DFT results

monoclinic Co$_{2}$ScYGe$_{4}$ [P2$_{1}$/m]
functional: r²SCAN
calculated band gap: 0.0 eV

triclinic Cs$_3$CuCoO$_4$ (cesium copper cobalt oxide) [P$\bar{1}$]
functional: r²SCAN
crystal density: 4.58 g cm⁻³
energy relative to the most stable decomposition products: 50 meV per atom
E$_{coh}$: 3.74 eV per atom

tetragonal Pd$_{13}$Te$_5$ (palladium telluride) [I4/m]
functional: r²SCAN
crystal density: 10.47 g cm⁻³
energy relative to the most stable decomposition products: 32 meV per atom
E$_{coh}$: 3.85 eV per atom
Fermi-level density of states: 0.51 per eV per atom

tetragonal sodium bismuth titanate [P4mm]
functional: r²SCAN
atomic volume: 13 Å³ per atom

monoclinic Ir$_2$SbAsTe$_2$ [P2$_1$]
functional: HSE06
calculated band gap: 1.1 eV

tetragonal intermetallic TiZn$_3$Ga$_2$ [P4/mmm]
functional: r²SCAN
calculated band gap: 0.0 eV

Ti3InO [Pm-3m]
functional: PBE
max. atomic moment: 0.32 μB
μ$_{0M}$: 0.25 T
magnitude of the spin polarisation P at the Fermi energy: 22 %
energy advantage of parallel spin alignment over the best alternative arrangement: 9 meV per magnetic atom

KTaN2 [P212121]
functional: r2SCAN+rVV10
formation enthalpy: -1.1 eV per atom

cubic intermetallic Ta$_2$WRu [Fm$\bar{3}$m]
functional: r²SCAN
atomic volume: 16 Å³ per atom

FeCo3NiAl3 [R-3m]
functional: PBE
atomic volume: 12 Å³ per atom

Y3CoNi8 [R-3m]
functional: r²SCAN
remark: the magnetic order is undecided
magnetic moment per atom: 0.2 μ_B/atom

orthorhombic intermetallic LaAuIn [Pnma]
functional: r²SCAN
formation enthalpy: -0.8 eV per atom

trigonal KCu$_3$S$_2$ (potassium copper sulfide) [P$\bar{3}$m1]
functional: HSE06
calculated minimum direct energy gap: 2.83 eV
crystal density: 3.26 g cm⁻³
energy relative to the most stable decomposition products: -57 meV per atom
measured: KCu3S2 (CsAg3S2 type, C2/m): density 4.46 g/cm³ (X-ray density, X-ray diffraction); KCu3S2 (C2/m): band gap 1.46 eV (powder, UV-vis absorption)

cubic NaRhO$_2$ (sodium rhodium oxide) [Fd$\bar{3}$m]
functional: r²SCAN
crystal density: 6.13 g cm⁻³
energy relative to the most stable decomposition products: -77 meV per atom
E$_{coh}$: 4.40 eV per atom

tetragonal Cr$_2$TeO$_6$ [P4$_2$/mnm]
functional: r2SCAN+rVV10
atomic volume: 10 Å³ per atom
measured: volume 10.35 Å³/atom (diffraction)

triclinic V$_2$B$_4$O$_{11}$ [P1]
functional: r2SCAN+U
atomic volume: 30 Å³ per atom

monoclinic YMgPt$_4$B$_4$ (yttrium magnesium platinum boride) [C2]
functional: r²SCAN
bulk modulus K: 169 GPa

MnTcBr6 [Imm2]
functional: r2SCAN+U+rVV10
atomic volume: 29 Å³ per atom

rhombohedral Eu$_2$NBr [R$\bar{3}$m]
functional: r²SCAN
crystal density: 7.35 g cm⁻³
energy relative to the most stable decomposition products: -90 meV per atom
E$_{coh}$: 4.23 eV per atom
Fermi-level density of states: 0.58 per eV per atom

tetragonal Cs$_2$MgSnO$_4$ (cesium magnesium tin oxide) [I$\bar{4}$]
functional: r²SCAN
calculated band gap: 3.5 eV

rhombohedral barium cobalt orthosilicate [R3]
functional: r2SCAN+U
crystal density: 4.20 g cm⁻³
energy relative to the most stable decomposition products: 69 meV per atom

orthorhombic Gd$_3$NiSi$_2$ (gadolinium nickel silicide) [Pnma]
functional: r²SCAN
formation enthalpy: -0.8 eV per atom

NaBaPdH3 [P63/mmc]
functional: r²SCAN
atomic volume: 16 Å³ per atom

NaTe4 [P-1]
functional: r2SCAN+rVV10
remark: the crystal is unstable
energy liberated on incorporation of O$_2$: 4.53 eV per molecule